Formula	Symmetry	System	lab value	Functional	Remark	Result
Ba-Ca-Au compound BaCaAu2	P4/mmm, #123	zirconium-for-calcium substitution (Zr_Ca), site fraction 1/8	-	DFT (PBEsol)	-	substitution energy 0.8 eV
Ca3 O1 Si1	Imma, #74	sulfur-for-oxygen substitution (S_O), site fraction 1/6	undoped Ca3 O1 Si1 (Imma): band gap = 0.87 eV (powder, diffuse reflectance)	hybrid DFT (HSE06)	-	calculated widest gap near the Fermi level 0.849 eV; calculated gap between filled and empty levels 0.849 eV
rock-salt titanium(III) nitride	-	-	-	hybrid DFT (HSE06)	-	density of states within about 0.4 eV of the Fermi level 0.317 states/eV per atom
ScGaAl	P-6m2	Cd substituting for Ga, 1 in 12	-	DFT (r2SCAN)	-	substitution energy 0.7 eV
tantalum(IV) selenide	R-3m, #166	2D form, 4-layer stack	-	r2SCAN+rVV10	-	density of states within about 0.2 eV of the Fermi level 0.539 states/eV per atom
Ce4Pd8CuPtGa6	I-42m	-	-	MS0	-	calculated band gap 0.0 eV
Y-Co-Sn compound Y3Co2Sn3	C2/m, #12	(010) facet, 6.5 Å slab	-	hybrid DFT (HSE06)	doubtful: it includes the strain energy of another functional's geometry	surface energy 1.6 J/m²
LaCoN3 (lanthanum cobalt nitride)	C2/m, #12	(010) facet, 8.0 Å slab	-	DFT (PBEsol)	-	electron affinity 2.5 eV
CaCuBi	P4/nmm	-	-	DFT (r2SCAN)	-	volume 24 Å³ per atom
CdHg2Se3	Cmc21	-	-	DFT (r2SCAN)	-	bulk modulus 50 GPa
beryllium diphosphide	C2/c, #15	-	-	r2SCAN+rVV10	-	formation energy -0.4 eV per atom
CoMn2TiO6 (cobalt manganese titanium oxide)	R3, #146	magnesium-for-manganese substitution (Mg_Mn) (site 1 of 2), site fraction 1/8	-	DFT (r2SCAN)	-	substitution energy -1.0 eV
Sc3BiTe2	I4/mmm	-	-	DFT (PBEsol)	-	bulk modulus 68 GPa
HfZr4TiSi4 (hafnium zirconium titanium silicide)	P4/m, #83	-	-	DFT (r2SCAN)	-	density of states within about 0.4 eV of the Fermi level 0.748 states/eV per atom
K2 S4 Sb1 Y1	P2/m, #10	neutral antimony antisite on the sulfur site (Sb_S) (next to 2 Sb and 1 Y), calculated in a cell of 32 atoms	-	hybrid DFT (HSE06)	-	calculated widest gap near the Fermi level 1.849 eV; calculated gap between filled and empty levels 0.101 eV; net spin moment of the cell 1 μB; largest spin moment on one atom 0.175 μB
RuCoNi6Si8 (ruthenium cobalt nickel silicide)	Pm, #6	aluminum-for-silicon substitution (Al_Si) (site 7 of 8), site fraction 1/16	-	DFT (r2SCAN)	-	lattice constant a 5.868 Å; lattice constant b 3.112 Å; lattice constant c 10.62 Å; mean distance from the doped site to its 8 nearest neighbours 2.470 Å; change in volume per atom 0.515 %